PtSiS [Pca21, No. 29], P = 10 GPa; r²SCAN; theoretical smallest direct gap 2.193 eV
wurtzite aluminum antimonide, -0.75% biaxial strain parallel to (0001); HSE; theoretical smallest direct gap 1.728 eV [lab value: unstrained AlSb (zincblende, F-43m): smallest direct gap = 2.3 eV (0 K, at zone centre)]
silver tungsten sulfide [I-42m, No. 121]; DD-RSH-CAM; theoretical smallest direct gap 2.983 eV
Ba3B2Ti3O12 [P-62m, No. 189], +1.6% equibiaxial strain in (0001), other strain components zero; HSE; theoretical smallest direct gap 4.049 eV
BiTe2 [C2/m, No. 12]; r2SCAN+D3(BJ); theoretical smallest direct gap 0.539 eV
Pb3ZnTe4 [C2/m, No. 12], with the lattice vectors of Pb3CdTe4; HSE; theoretical smallest direct gap 1.196 eV
ordered Mg0.5Hg0.5S0.75Se0.25 [P3m1, No. 156], with the lattice vectors of Mg2Cd2S3Se; HSE; theoretical smallest direct gap 1.183 eV
thallium niobate [P4mm, No. 99]; GW (G₀W₀@PBE); theoretical smallest direct gap 3.895 eV
ordered LiGa0.5Al0.5SeS [C2, No. 5]; r2SCAN0; theoretical smallest direct gap 4.277 eV
InTaO4 [C2/m], +1.5% uniaxial strain along [010]; RS-DDH; theoretical smallest direct gap 6.495 eV
Mg3Zn2O5 [C2/m], -0.75% biaxial strain in the (010) plane; r²SCAN; theoretical smallest direct gap 3.774 eV
CuSi2P3 [Imm2, No. 44], -1% biaxial strain parallel to (100); HSE; theoretical smallest direct gap 0.232 eV
ScCuS2 [P3m1, No. 156]; HISS+SOC; theoretical smallest direct gap 3.315 eV [lab value: smallest direct gap = 2.3 eV (optical absorption)]
ordered YSc0.5Ga0.5N2 [Pmmm, No. 47], with the lattice vectors of Y2ScInN4; vdW-DF3-opt2; theoretical smallest direct gap 0.233 eV
K3PS3 [R3m, No. 160]; TPSS; theoretical smallest direct gap 3.086 eV
Al6PAs3Sb2 [P-4m2, No. 115]; DFT-LDA; theoretical smallest direct gap 0.776 eV